According to SCAN, potassium chromite (C2/m) has a computed band gap of 2.92 eV.
As measured, KSnSb (P63mc) has a volume of 35.89 Å³/atom (diffraction). According to PBEsol, KSnSb (P6₃mc) has a volume of 35.9 Å³ per atom.